Computed values

CsCl-type ZrRu
functional: optB86b-vdW
mean atomic volume: 17.2 Å³ per atom
experiment: volume 17.16 Å³/atom (diffraction)

hcp Y [P63/mmc]
functional: rVV10
mean atomic volume: 32.7 Å³ per atom
experiment: volume 33.79 Å³/atom (diffraction)

CsCl-type TmCd [No. 221]
functional: r²SCAN0
mean atomic volume: 24.7 Å³ per atom
experiment: volume 24.21 Å³/atom (diffraction)

monoclinic Na2CdGe2Se6 [No. 9]
functional: revTPSS
mean atomic volume: 28.1 Å³ per atom
experiment: volume 27.11 Å³/atom (296 K, diffraction)

monoclinic CuF2 [No. 14]
functional: B3LYP
mean atomic volume: 12.2 Å³ per atom
experiment: volume 11.45 Å³/atom (diffraction)

olivine-type Cd2GeO4 [Pnma]
functional: HSE06+D3
mean atomic volume: 13.5 Å³ per atom
experiment: volume 13.54 Å³/atom (diffraction)

orthorhombic EuCdGeS4 [No. 40]
functional: vdW-DF-cx
mean atomic volume: 22.9 Å³ per atom

rock-salt CsF [No. 225]
functional: HSEsol
mean atomic volume: 26.3 Å³ per atom
experiment: volume 27.11 Å³/atom (diffraction)

orthorhombic Sr2(VO)3(SeO3)5 [No. 62]
functional: PBE+U
mean atomic volume: 15.3 Å³ per atom
experiment: volume 14.57 Å³/atom (293 K, diffraction)

rhombohedral CsYTe3O8 [No. 148]
functional: LAK
mean atomic volume: 17.9 Å³ per atom
experiment: volume 17.48 Å³/atom (298 K, diffraction)

LuN [Fm-3m]
functional: AM05
mean atomic volume: 13.1 Å³ per atom
experiment: volume 13.53 Å³/atom (diffraction)

CoSn-type RhPb
functional: hybrid DFT (HSE06)
mean atomic volume: 20.7 Å³ per atom
experiment: volume 20.61 Å³/atom (diffraction)

pyrochlore Nd2Zr2O7
functional: optB88-vdW
mean atomic volume: 14.1 Å³ per atom
experiment: volume 13.86 Å³/atom (diffraction)

K2Ca(CO3)2 [R-3m]
functional: HSE06+D3
mean atomic volume: 13.4 Å³ per atom
experiment: volume 13.83 Å³/atom (diffraction)

AgAlTe2 [I-42d]
functional: PBE0
mean atomic volume: 30.8 Å³ per atom
experiment: volume 29.31 Å³/atom (diffraction)

ScNi [Pm-3m]
functional: B3LYP
mean atomic volume: 16.0 Å³ per atom
experiment: volume 15.94 Å³/atom (diffraction)

Ta2AlC MAX phase
functional: PBE+D3
mean atomic volume: 14.1 Å³ per atom

FeB-type YNi
functional: LAK
mean atomic volume: 21.2 Å³ per atom
experiment: volume 20.34 Å³/atom (diffraction)

FeB-type ThSi
functional: MS2
mean atomic volume: 23.6 Å³ per atom
experiment: volume 24.08 Å³/atom (diffraction)

AgBiP2Se6 [R-3]
functional: hybrid DFT (HSE06)
mean atomic volume: 29.0 Å³ per atom
experiment: volume 25.30 Å³/atom (293 K, diffraction)

L21 Co2FeSi
functional: PET-OMATPES (a learned potential that was trained on r²SCAN), at its own relaxed structure and not DFT's
mean atomic volume: 11.0 Å³ per atom

ferroelectric Sn2P2S6
functional: BEEF-vdW
mean atomic volume: 26.0 Å³ per atom
experiment: volume 22.86 Å³/atom (diffraction)

C14 HfMn2 [P63/mmc]
functional: HSEsol
mean atomic volume: 17.4 Å³ per atom
experiment: volume 14.79 Å³/atom (diffraction)

orthorhombic Ca2Ge
functional: optB88-vdW
mean atomic volume: 27.3 Å³ per atom
experiment: Ca2Ge (P63mc): volume 31.39 Å³/atom (diffraction)